According to r2SCAN+rVV10, triclinic Br3ClI4Sr4 (P1, triclinic) has a formation energy of -2.42 eV per atom. At the M06-2X level, rhombohedral AlHKSb (R3m, rhombohedral) (-1% biaxial strain in the (0001) plane) shows a theoretical smallest direct gap of 4.589 eV. According to r²SCAN, Nb4Mo (I4/m) (-1% biaxial strain in the (001) plane) (remark: without LO-TO splitting) has a highest zone-center phonon of 222 cm⁻¹. According to HSE, orthorhombic FrPdS2 (Cmcm, orthorhombic) has a formation energy of -0.58 eV per atom. At the r²SCAN level, HP-bismuth sesquioxide (-1.6% biaxial strain in the (10-10) plane) (remark: without LO-TO splitting) shows a highest zone-center phonon of 566 cm⁻¹. At the PET-OMat-S (machine-learned potential) level, orthorhombic Pd3Ta (Fmmm, orthorhombic) shows a volume of 15.6 Å³ per atom. Experimentally, Pd3Ta (I4/mmm) has a volume of 15.01 Å³/atom (diffraction). At the HSE12 level, CsLi2Sb (Fm-3m) (remark: doubtful: the cell is unstable against strain in DFT) shows an elastic constant C11 of 61.55 GPa, an elastic constant C12 of 4.20 GPa and an elastic constant C44 of -16.42 GPa. According to r²SCAN, rhombohedral Mg3Nb2O8 (R-3m, rhombohedral) (on the lattice of Mg3V2O8) has a theoretical band gap of 4.82 eV. According to HSE, tetragonal AsGa4PSb2 (I-4, tetragonal) (+1.5% uniaxial strain along [100]) has a theoretical band gap of 1.15 eV. At the r2SCAN+rVV10+SOC level, Nb2S (P4/nmm) shows a density of states within about 0.4 eV of the Fermi level of 0.544 states/eV per atom. At the optB88-vdW level, rhombohedral Au3PbSr2 (R-3m, rhombohedral) shows a lowest optical phonon at the zone centre (negative if imaginary) of 22.58 cm⁻¹. According to r²SCAN, orthorhombic GaN3Sc2 (Immm, orthorhombic) has a volume of 10.9 Å³ per atom. According to AK13, trigonal Al2C2Ca (P-3m1, trigonal) has a mean electronic relative permittivity of 7.669, a long-wavelength refractive index (mean over directions) of 2.769 and a birefringence (extraordinary less ordinary index) of 0.114. At the GGA-PBEsol level, trigonal GeSe2Sn2Te (P3m1, trigonal) shows a volume of 26.3 Å³ per atom. According to PET-OMAD-S (machine-learned potential), orthorhombic AlCa2Ga (Cmcm, orthorhombic) has a volume of 24.0 Å³ per atom. According to PBEsol+SOC, Fe3Ge (Fm-3m) (+1.2% uniaxial strain along [111]) has a theoretical band gap of 0.00 eV. According to GGA-PBEsol, monoclinic La8O3Se (Cm, monoclinic) has a volume of 26.6 Å³ per atom. According to GGA-PBEsol, GeTa3C3Sn (Amm2) has a density of states within about 0.2 eV of the Fermi level of 0.386 states/eV per atom, a shear modulus (Hill average) of 29.07 GPa, a Young's modulus (Hill average) of 81.39 GPa, a Poisson's ratio (Hill average) of 0.400, a longitudinal speed of sound in a polycrystal of 4.251 km/s and a transverse speed of sound in a polycrystal of 1.736 km/s. At the HSE03 level, orthorhombic PtRh2Zn (Cmmm, orthorhombic) shows a theoretical band gap of 0.00 eV. At the HISS level, NiGe2 (Fm-3m) shows a highest zone-centre vibration of the computed cell of 249.4 cm⁻¹. At the LDA level, rhombohedral O2SrTl2 (R-3m, rhombohedral) shows a volume of 19.2 Å³ per atom. At the r2SCAN+SOC level, orthorhombic Rh3Ru5 (Amm2, orthorhombic) shows a density of states within about 0.2 eV of the Fermi level of 0.979 states/eV per atom. At the HSE level, CuPd2In (Fm-3m) (on the lattice of HfPd2In) shows a theoretical band gap of 0.00 eV. At the r²SCAN level, D1a MoNi4 shows a resistivity times mean free path, ρλ (along c) of 8.826 10⁻¹⁶ Ω m².